Calculated properties

Measurements on EuAgSeF (P4/nmm) find a volume of 19.89 Å³/atom (293 K, diffraction). PET-OMat-S (machine-learned potential) gives EuAgSeF (P4/nmm) a volume of 20.1 Å³ per atom. PBEsol gives ordered CdSe0.5Te0.5 (No. 122) a volume of 31.0 Å³ per atom. r²SCAN predicts that Cr4Mg (P-1) has a volume of 12.5 Å³ per atom. GAM gives Sc2ZnAl3 (No. 25) a volume of 17.5 Å³ per atom. r²SCAN gives Sr3Sc2O6 (No. 139) (under biaxial strain of -1.2% in the (001) plane) a volume of 14.8 Å³ per atom. PBEsol gives CsVTe2 (No. 15) a volume of 37.3 Å³ per atom. r²SCAN gives SiCN2 (No. 31) (under biaxial strain of +3% in the (001) plane) a volume of 9.2 Å³ per atom. MACE-MPA-0 (machine-learned potential) predicts that FeMn3PtNi4 (No. 44) (remark: not the ground state) has a volume of 12.4 Å³ per atom. r2SCAN+D3(BJ)-ATM predicts that LiPd2In (No. 225) has a volume of 15.3 Å³ per atom. r2SCAN+SOC predicts that NbPt4 (No. 87) has a volume of 15.6 Å³ per atom. PBEsol gives Zn2OS (No. 8) a volume of 15.1 Å³ per atom. PBEsol predicts that Ti2ZnPb (No. 123) has a volume of 17.3 Å³ per atom.